DFT results

With DFT (PBEsol), we obtain for GaBP2 (P-4m2) (at 8 GPa) an atomic volume of 15 Å^3/atom.

With DFT (PBEsol), we obtain for WPt2Al (P4/mmm) a density ρ of 17.03 g/cm³, a mean distance to the closest neighbouring atom of 2.701 Å, a unit-cell edge length a of 2.757 Å, a c-axis length of 7.714 Å and a mean distance d_avg of the 12 nearest atoms from the Pt site of 2.747 Å.

With HSE12s, we obtain for D022 titanium trialuminide a lowest Γ-point phonon frequency excluding acoustic modes (imaginary reported as negative) of 211.5 cm^-1.

Calculations on HfMo3C4 (Cmmm) with r²SCAN-L yield a formation energy per atom of -0.2 eV/atom.

With r2SCAN meta-GGA, we obtain for ScInGaAl3P6 (P3) a static relative permittivity of 11.

Experiment gives CsNaSe (P4/nmm) a volume of 33.56 Å³/atom (diffraction). With DFT (PBEsol), we obtain for CsNaSe (P4/nmm) an atomic volume of 33 Å^3/atom.

With DFT (PBEsol), we obtain for Ti2Rh2BiAs (P-4m2) an atomic volume of 18 Å^3/atom.

With HSE12, we obtain for HfRh2Pt (P4/mmm) an atomic volume of 15 Å^3/atom.